| Formula | Space group | Case | experiment | Method | Remark | Result |
|---|---|---|---|---|---|---|
| Li3AuO3 | P42/mnm, #136 | - | volume 10.60 Å³/atom (diffraction) | SevenNet-0 (machine-learned potential) | - | atomic volume 11.1 A^3/atom |
| CoPt2Ni | Cm, #8 | - | - | EAM (force field) | - | atomic volume 12.7 A^3/atom |
| L12 Pt3Sn | Pm-3m | - | - | LAK | - | mean density of states in a window of roughly ±0.2 eV centred on EF 0.272 states/eV per atom; mean Fermi velocity ⟨vF⟩ 3.097 10⁵ m/s |
| LiLaSn2O6 | Fm-3m, #225 | - | - | MACE-MPA-0+D3(BJ) (machine-learned potential) | - | formation energy per atom -2.22 eV per atom |
| GeSSe | - | freestanding sheet, on the lattice of SnSSe | - | PBEsol | doubtful | CBM depth below vacuum 6.24 eV |
| MgLa2WO6 | R-3, #148 | +3.6% biaxial strain in the (11-20) plane, other dimensions held | - | r2SCAN | - | E_strained − E_unstrained 33.73 meV per atom; avg. in-plane stress (+ = tension) 11.19 GPa |
| ScInGa2O6 | R3, #146 | +0.75% biaxial strain in the (0001) plane | - | PBEsol | - | electron effective mass m* 0.29 m₀ |
| cubic potassium niobate | - | - | - | GW (G0W0@PBE) | - | calculated band-gap energy 2.39 eV |
| Sr2Zn3As2O2 | I4/mmm, #139 | - | - | PBEsol | - | atomic volume 17.1 A^3/atom |
| orthorhombic germanium monosulfide | - | +2% uniaxial strain along [010] | - | rev-vdW-DF2 | - | longest Ge bond length in the first coordination shell 2.487 Å; average strain perpendicular to the loading direction -0.840 % |
| Ti3VC2N2 | R-3m, #166 | +1.6% uniaxial strain along [0001], other dimensions held | - | PBE | - | mean density of states in a window of roughly ±0.2 eV centred on EF 0.416 states/eV per atom; E_strained − E_unstrained 3.784 meV per atom; uniaxial stress (tension positive) 7.990 GPa |
| NaNbSe2 | P63/mmc, #194 | - | - | HSE06@PBE | - | calculated band-gap energy 0.83 eV |
| ordered GeZr0.5Ti0.5O3 | I4mm, #107 | - | - | SevenNet-0 (machine-learned potential) | without LO-TO splitting | highest-frequency Γ mode without LO–TO splitting 894 1/cm |
| indium monosulfide | - | freestanding sheet, -0.75% biaxial strain in its plane | - | MS2 | - | IP 6.64 eV |
| silicon carbide | P3m1, #156 | - | SiC (3C, F-43m): smallest direct gap 6.0 eV (298 K) | HSE06 | - | calculated lowest direct band-gap energy E_dir 3.925 eV |
| ordered W0.5Mo0.5Se2 | - | freestanding sheet, +1.5% uniaxial strain in its plane, at right angles to a shortest lattice vector, other dimensions held | - | GFN1-xTB (tight binding) | - | lowest optical-branch frequency at the BZ center (negative for an imaginary mode) 87.55 1/cm |
| barium titanate | Pm-3m, #221 | on the lattice of SrTiO3 | unstrained BaTiO3 (Pm-3m): band gap 3.41 eV (thermal gap from high-temperature equilibrium conductivity (above 600 C), conductivity minimum vs PO2) | B3LYP | - | calculated lowest direct band-gap energy E_dir 3.641 eV |
| ZrSn3S8 | Pm, #6 | - | - | LDA | doubtful: it includes the strain energy of another functional's geometry | formation energy per atom -0.77 eV per atom |
| TiSn3Se8 | C2/m, #12 | - | - | PBE+D3(BJ) | - | formation energy per atom -0.52 eV per atom |
| CaMgTe4 | P21/c, #14 | - | - | LDA | - | hole effective mass (harmonic mean over directions) 0.526 m₀ |
| BaMnAsBi | I4/mmm, #139 | - | - | PET-OMat-S (machine-learned potential) | - | formation energy per atom -0.52 eV per atom |
| CdHgMg2Se4 | Pmm2 | +3% shear strain between [010] and [100] | - | PBE | - | calculated lowest direct band-gap energy E_dir 0.898 eV |
| ordered Sn0.125Ge0.125Si0.75 | P-42m, #111 | +2.25% uniaxial strain along [110] | - | PBE | - | atomic volume 22.8 A^3/atom |
| AgBF4 | Cmcm | - | - | SevenNet-0+D3(BJ) (machine-learned potential) | - | formation energy per atom -2.25 eV per atom |
| Ru2Co3Ni3 | P4mm, #99 | - | - | MACE-MPA-0 (machine-learned potential) | - | formation energy per atom 0.14 eV per atom |
| ordered ScIn0.5Ga0.5S3 | Cm, #8 | +2% biaxial strain in the (001) plane | - | PBEsol | - | hole effective mass (harmonic mean over directions) 0.717 m₀; E_strained − E_unstrained 4.149 meV per atom; avg. in-plane stress (+ = tension) 1.620 GPa |
| YGa2AlAs4 | Pm, #6 | - | - | AM05 | doubtful: the gap is so narrow that the bands may be inverted | hole effective mass (harmonic mean over directions) 0.857 m₀ |
| BiAlPAs | P3m1 | - | - | r²SCAN+D3(BJ) | doubtful: it includes the strain energy of another functional's geometry | formation energy per atom -0.09 eV per atom |
| NiFe2Co | I4/mmm, #139 | - | - | PBEsol | - | atomic volume 10.8 A^3/atom |
| germanium selenide | - | freestanding sheet | - | PBE | - | in-plane ⟨Y2D⟩ 31.47 N/m |
| Sn7Se6Te | C2/m | - | - | PBEsol | - | mass per unit volume 6.298 g/cc; mean nearest-neighbor separation 2.975 Å; lattice constant a 18.50 Å; unit-cell parameter b 4.245 Å; lattice parameter c 10.37 Å; β (conventional cell) 112.0 ° |
| FePd9 | P-6m2, #187 | - | - | PET-OMat-S (machine-learned potential) | - | elastic stiffness c44 31.50 GPa |